First-principles data

- antifluorite Li2Te, (001) in-plane biaxial strain of -0.5%: SevenNet-0 (machine-learned potential) atomic volume 22.8 Å³/atom [experimental value: unstrained Li2Te (Fm-3m): volume 22.93 Å³/atom (diffraction)]
- RbCN (Pmmn): LDA ε_s 4.4
- InAl3AsBi3 (R3m): GGA-PBEsol elastic constant C33 86.98 GPa, elastic constant C44 19.08 GPa, VRH Poisson's ratio 0.302, polycrystalline longitudinal sound velocity 3.473 km/s, S-wave velocity of the polycrystalline material 1.850 km/s, Debye temperature derived from elastic moduli 196.1 K
- WN2 (Fd-3m), (001) in-plane biaxial strain of +2.4%: MS1 strain energy 9.274 meV atom⁻¹, mean in-plane stress σ_∥ (positive = tensile) 2.495 GPa
- Na4Ca4As3P (P-43m): PET-OMAD-S (machine-learned potential) E_f -0.84 eV atom⁻¹
- BeSe (P4_2/mnm): r²SCAN (remark: without LO-TO splitting) maximum zone-center phonon frequency (no LO-TO splitting) 566 cm-1 [experimental value: BeSe (F-43m): highest zone-centre phonon 501 cm⁻¹ (film, Raman scattering)]
- Ga2AlAsSe2S (Cm): MS2 calculated E_g 1.29 eV
- fluorite-type FeSi2, +1% biaxial strain parallel to (111), zero out-of-plane strain: GGA-PBEsol average DOS within approximately ±0.2 eV of the Fermi level 0.890 states/eV per atom, ⟨v_F⟩ 3.999 10⁵ m/s, strain energy 3.076 meV atom⁻¹, mean in-plane stress σ_∥ (positive = tensile) 3.872 GPa
- MnCo2In3 (Cmmm): LDA average DOS within approximately ±0.2 eV of the Fermi level 0.854 states/eV per atom, spin polarisation near the Fermi level -48.91 %, largest local magnetic moment (spin contribution) 2.975 μB
- Fe5CoAl3Si3 (Imm2): GGA-PBEsol atomic volume 10.7 Å³/atom
- Zr5TaIr2 (P-4m2): GGA-PBEsol wavenumber of the lowest-lying optical phonon at the Brillouin zone centre (negative if imaginary) 85.02 cm-1
- CdCN2 (R-3m), (11-20) in-plane biaxial strain of +1.5%: GGA-PBEsol wavenumber of the lowest-lying optical phonon at the Brillouin zone centre (negative if imaginary) 168.0 cm-1, lattice thermal conductivity at 300 K, averaged over x, y and z 5.452 W/mK, lattice contribution to the thermal conductivity normal to the c axis at 300 K 4.282 W/mK, c-axis κ_lat at 300 K 7.790 W/mK, isotopically pure lattice thermal conductivity κ_pure at 300 K, averaged over x, y and z 5.485 W/mK
- zircon LuVO4, (001) in-plane biaxial strain of +0.8%: HSE calculated lowest direct bandgap 4.602 eV, strain energy 1.292 meV atom⁻¹, mean in-plane stress σ_∥ (positive = tensile) 1.991 GPa [experimental value: unstrained LuVO4 (I41/amd): band gap 3.87 eV (luminescence excitation spectra)]
- SrCaZn2Te2O10 (C2): AM05+U (remark: doubtful: it includes the strain energy of another functional's geometry) energy relative to the composition-weighted average of CaZnTeO5 and SrZnTeO5 in their C2/c forms -0.296 meV atom⁻¹
- Mg2InRu3Ir3Sn3 (Imm2): r²SCAN average DOS within approximately ±0.4 eV of the Fermi level 0.220 states/eV per atom, largest normal-mode wavenumber at the simulation cell's Brillouin-zone center 299.8 cm-1, energy relative to the composition-weighted average of MgRuIrSn and InRuIrSn in their F-43m forms -30.88 meV atom⁻¹
- Mg2Si (Fm-3m), +1.5% biaxial strain in the (110) plane: PBEsol+D3(BJ) wavenumber of the lowest-lying optical phonon at the Brillouin zone centre (negative if imaginary) 256.6 cm-1
- HgB2C8N8 (P-3m1), +3% biaxial strain in the (0001) plane, other dimensions held: HSE06+D3 calculated lowest direct bandgap 6.610 eV, strain energy 3.239 meV atom⁻¹, mean in-plane stress σ_∥ (positive = tensile) 1.317 GPa
- kesterite-type Cu2ZnGeTe4, (001) in-plane biaxial strain of -1.5%: LDA wavenumber of the lowest-lying optical phonon at the Brillouin zone centre (negative if imaginary) 54.46 cm-1
- Ta4W5 (P-3m1): EAM (force field) (remark: without LO-TO splitting) maximum zone-center phonon frequency (no LO-TO splitting) 187 cm-1
- MgHg2Pb2S5 (Imm2): r²SCAN m_e* 0.39 m0
- ordered Hf0.5Zr1.5P (I4mm): HSE E_f -1.08 eV atom⁻¹
- ZrTiCo2Si2 (Imma): HSE calculated E_g 0.00 eV
- Ca3SrNb2O9 (P-3m1): EV93 (remark: doubtful) m_h* (harmonic average over directions) 2.015 m0
- MnNi5 (Cmmm): GGA-PBEsol atomic volume 10.6 Å³/atom